Formula; Symmetry; Case; experiment; Method; Result
HgNa2O2; I4/mmm; -; volume 15.49 Å³/atom (diffraction); PET-OMAD-S (machine-learned potential); V/N 15.4 Å³ per atom
α-titanium; -; under 4.5 GPa; Ti (P63/mmc) at ambient pressure: plasma energy 2.52 eV (Drude fit by eye to infrared optical constants); r2SCAN; "DOS near E_F (about ±0.2 eV) 0.870 states/eV per atom; ħω_p (directional average) 4.025 eV; intraband plasma frequency ω_p (E ∥ ab) 3.957 eV; c-axis Drude plasma frequency 4.159 eV; ⟨ρλ⟩ (orientational average) 11.79 10⁻¹⁶ Ω m²; in-plane ρ_0 × λ (⊥ c) 12.82 10⁻¹⁶ Ω m²"
Zn2MgO3; I-4m2; -; Zn2MgO3 (alloy, P63mc): band gap 3.99 eV (film, optical transmission); GLLB-SC; calculated bandgap energy 3.47 eV
ε-FeSi; P213; at 3 GPa; FeSi (B20, P213) at ambient pressure: band gap 0.05 eV (at low temperature, approximate); r2SCAN+rVV10; calculated bandgap energy 0.32 eV